Calculations on ordered Cd0.25Hg0.5Zn0.25Te (Pmm2) with MACE-MPA-0 (machine-learned potential) yield a lowest Γ-point phonon frequency excluding acoustic modes (imaginary reported as negative) of 27.47 cm⁻¹.
With PBEsol, we obtain for tetraindium triselenide (In4Se3) (R-3m) (using the In4Te3 cell parameters) a N(E) within ~0.2 eV of EF of 0.459 states/eV per atom.
Calculations on BeNaAs (P-6m2) with HSE06 yield a calculated density of 3.099 g/cc, a nearest-neighbor distance averaged over all atoms of 2.520 Å, a lattice constant a of 3.798 Å, a unit-cell parameter c of 4.587 Å and a ⟨d⟩ from the As site to its 3 NNs of 2.193 Å. When BeNaAs (Ni2In type, P63/mmc) is measured, the density is 3.16 g/cm³ (directly measured density).
With PBEsol, we obtain for double perovskite strontium aluminum tantalate (Fm-3m) a cell volume per atom of 11.7 Å³ per atom.
With HSE06, we obtain for ZnCuMo (P4mm) a lowest Γ-point phonon frequency excluding acoustic modes (imaginary reported as negative) of 70.37 cm⁻¹.
Calculations on AgAlO2 (P3m1) with r2SCAN+D3(BJ) (remark: without LO-TO splitting) yield a highest Γ-point phonon frequency of 690 cm⁻¹. In the lab, AgAlO2 (3-layer polytype, R-3m) shows a highest zone-centre phonon of 711 cm⁻¹ (powder, Raman).
With HSE06, we obtain for InGa3PBi3 (Pmm2) (remark: without LO-TO splitting) a highest Γ-point phonon frequency of 296 cm⁻¹.
Calculations on Mo2VHf2 (R-3m) (+1.2% strain applied along the [11-20] axis) with PBEsol yield a N(E) within ~0.2 eV of EF of 1.106 states/eV per atom, an E_strain of 0.934 meV atom⁻¹ and a uniaxial stress σ (positive in tension) of 1.444 GPa.
Calculations on Au2BeSiS4 (I-4) with r2SCAN yield a me* of 0.22 mₑ.
Calculations on LiNa2As (P63/mmc) with PBEsol yield an E_f of -0.50 eV/atom.
Calculations on InLi2RbBr6 (R-3) with r2SCAN yield a harmonic average of the effective mass of holes over crystal directions of 1.344 mₑ and an ω_max(Γ) of the simulation cell of 272.3 cm⁻¹.
With LDA, we obtain for Ge4RuP4 (P1) (-3% isotropic strain within the (001) plane) a computed minimum direct band gap of 1.206 eV.